Computed values

PET-OMat-S (machine-learned potential) predicts that WFe5 (P-62m) (remark: without LO-TO splitting) has a highest phonon wavenumber at q = 0 (without LO–TO splitting) of 253 cm⁻¹.

In experiments on unstrained SiO2 (P3221), the volume is 12.56 Å³/atom (298 K, diffraction). non-SCC DFTB (tight binding) gives SiO2 (P212121) (+2% biaxial strain in the (010) plane) a volume per atom of 14.1 Å3/atom.

vdW-DF-cx gives KFeF6 (R-3) (on the lattice of KOsF6) (remark: doubtful) an electron effective mass m* of 6.44 m0.

HSE06+D3(BJ) predicts that TiSn$_{2}$NbSe$_{8}$ (No. 156) (-3% (0001) biaxial strain) has a volume per atom of 21.5 Å3/atom.

RPA@r2SCAN gives Ni$_{3}$PdSn$_{3}$ (No. 8) (remark: doubtful: it includes the strain energy of another functional's geometry) a ΔH$_{f}$ of -0.20 eV per atom.

RPA@PBEsol gives L21 TaCo$_{2}$Al (remark: doubtful: it includes the strain energy of another functional's geometry) a ΔH$_{f}$ of -0.41 eV per atom.

LAK gives NbMo$_{2}$CrN$_{4}$ (No. 156) (P3m1 atomic arrangement with 14% mixed pairs) (remark: doubtful: it includes the strain energy of another functional's geometry) an energy per atom referenced to the P3m1-ordered phase with 9% unlike pairs of -2.706 meV/atom.

r²SCAN gives GaAlP2 (R3m) a m$_{h}$* (harmonic average over directions) of 0.288 m0.

PBEsol predicts that Zr$_{2}$Ti$_{2}$Si$_{3}$GeTe$_{4}$ (No. 42) has a lattice parameter a of 7.295 Å, a b-axis length of 7.298 Å, a lattice parameter c of 17.89 Å, a volumetric mass density of 6.593 g/cm^3 and an average nearest-neighbour interatomic distance of 2.718 Å.

r2SCAN+D3(BJ) predicts that C$_{14}$H$_{8}$S$_{2}$ (No. 14) (in the C$_{14}$H$_{8}$Se$_{2}$ lattice) has a bulk elastic modulus of 7 GPa.

HSE06 gives PbCN$_{2}$ (No. 194) a theoretical energy band gap of 1.36 eV.

PET-OMat-S (machine-learned potential) predicts that antiperovskite La$_{3}$InN has a lowest ω$_{opt}$(Γ) (< 0 if imaginary) of 78.84 cm⁻¹.